First-principles data

ordered Ge₀.₅Si₀.₅C (P4̄m2), +1% strain along the [001] axis, no transverse cell relaxation / vdW-DF-cx / electron effective mass m* 0.31 m0
lanthanum scandate (P6̄m2) / MS2 / electron effective mass m* 0.54 m0
t-zirconia / GGA-PBE / electron effective mass m* 0.81 m0
GaBNP (P3m1), biaxially strained by +2.4% in the (0001) plane / GGA-PBEsol / electron effective mass m* 0.23 m0
ordered Sc₀.₅In₀.₅N (P4/mmm) / GGA-PBEsol / electron effective mass m* 0.12 m0
TiSi₂C₃ (I4̄m2), biaxially strained by +2% in the (001) plane / GGA-PBE / electron effective mass m* 0.31 m0
aluminum arsenide, -2.4% equibiaxial strain in (110), other strain components zero / WC (remark: doubtful: the result may have an error that comes from the set-up or the analysis) / electron effective mass m* 0.31 m0; vs expt.: unstrained AlAs (zinc blende, F-43m): electron mass 0.71 m_e (density-of-states)
In₃BN₄ (R3̄m) / r2SCAN meta-GGA / electron effective mass m* 0.12 m0
vacancy-ordered double perovskite cesium hexachlorostannate (Fm3̄m), biaxially strained by +1% in the (001) plane / DFT-LDA / electron effective mass m* 0.56 m0
ordered SrMo₀.₅W₀.₅O₄ (I4̄) / GGA-PBEsol (remark: doubtful) / electron effective mass m* 3.39 m0
strontiofluorite (strontium fluoride), biaxially strained by -1.5% in the (110) plane / r2SCAN meta-GGA / electron effective mass m* 0.52 m0
ordered Ga₀.₅Al₀.₅P (P4̄m2), biaxially strained by +2% in the (001) plane / LDA+SOC / electron effective mass m* 0.29 m0
ordered K₀.₂₅Li₀.₇₅Br (Pm3̄m) / GGA-PBEsol / electron effective mass m* 0.36 m0
zinc metasilicate (R3̄c) / r2SCAN meta-GGA / electron effective mass m* 0.33 m0
AgBaSF (P4/nmm) / DFT-LDA / electron effective mass m* 0.34 m0
defect chalcopyrite HgGa2S4 (I-4) / DFT-LDA / electron effective mass m* 0.18 m0
AlBP₂ (P3m1), biaxially strained by -0.5% in the (112̄0) plane / r2SCAN meta-GGA / electron effective mass m* 0.29 m0
wurtzite ZnS (P63mc), at 2.5 GPa / GGA-PBE / electron effective mass m* 0.18 m0; vs expt.: ZnS (P63mc) at ambient pressure: electron mass 0.28 m_e (experimental value quoted from Madelung's 1992 compilation)
rock salt strontium selenide (Fm3̄m), +1.5% strain along the [001] axis, no transverse cell relaxation / optB86b-vdW (remark: doubtful) / electron effective mass m* 0.39 m0
rock salt strontium oxide / PBEsol+D3(BJ) / electron effective mass m* 0.50 m0; vs expt.: electron mass 0.77 m_e (polaron, Hall mobility)
greenockite (cadmium sulfide), at 3 GPa / r2SCAN meta-GGA / electron effective mass m* 0.15 m0; vs expt.: CdS (P63mc) at ambient pressure: electron mass 0.2 m_e (at Γ)
rock-salt CsBr (Fm-3m) / DFT-LDA / electron effective mass m* 0.34 m0
fluorite cadmium fluoride, biaxially strained by +1.6% in the (001) plane / r2SCAN meta-GGA / electron effective mass m* 0.40 m0; vs expt.: unstrained CdF2 (Fm-3m): electron mass 0.4 m_e
K2S (Fm-3m) / GGA-PBE / electron effective mass m* 0.36 m0